Calculated properties

Co₄MnVS₈ (R3m) by PET-OMat-S (machine-learned potential) -> lowest optical phonon frequency at Γ (imaginary shown as negative) 150.8 1/cm
SmMn₂Ge₂ (I4/mmm) by PBEsol+U -> net spin moment 1.82 μ_B/atom [measured: saturation moment per atom = 0.68 μB (powder, 1.5 K, magnetisation to 7 T)]
Mn₄Se₃S (P-43m), in the unit cell of Mg₄Se₃S by HSE06 -> largest atomic spin magnetic moment 4.552 Bohr magnetons
PtPdZnGa (P4mm), in the unit cell of PtPdAgGa by PBEsol -> elastic-constant Debye temperature T_D 242.1 K
CmSe₂ (Fm-3m) by PBEsol -> net spin moment 2.02 μ_B/atom
Ag4Sn (C2/m) by GAM -> E_form -0.05 eV per atom
V3As2 (P4/m) by r2SCAN (remark: doubtful) -> net spin moment 0.17 μ_B/atom
K₄Na₂SbBi (P-6m2) by PBEsol -> atomic volume 37.5 A^3/atom
rock salt scandium phosphide (Fm-3m) by GAM -> D(E) averaged from about 0.2 eV below to about 0.2 eV above E_F 0.127 states/eV per atom, G_H 61.37 GPa, polycrystalline Young's modulus (Hill) 150.6 GPa, elastic stiffness c11 200.5 GPa, elastic stiffness c12 37.39 GPa, elastic stiffness c44 50.68 GPa
CO2-III (Cmce), at 4 GPa by TASK -> conduction-band effective mass 1.41 m0
Nb₈Fe (Fmmm) by WC -> D(E) averaged from about 0.2 eV below to about 0.2 eV above E_F 1.021 states/eV per atom
Rb2NaNbO4 (I-42m) by PBEsol -> atomic volume 20.7 A^3/atom
VNi₃ (P6₃/mmc) by LDA -> bulk modulus 264 GPa
YZn2Sn2 (P4/nmm) by AM05 -> D(E) averaged from about 0.2 eV below to about 0.2 eV above E_F 0.481 states/eV per atom
CaAgSb (Pnma), +1.5% equibiaxial strain in (001) by HSE06 -> atomic volume 25.6 A^3/atom [measured: unstrained CaAgSb (Pnma): volume = 24.75 Å³/atom (diffraction)]
chalcopyrite cadmium germanium arsenide, -1.2% equibiaxial strain in (100) by PBEsol -> E(ε) − E(0) 1.927 meV/atom, mean in-plane normal stress in the tension-positive convention -1.013 GPa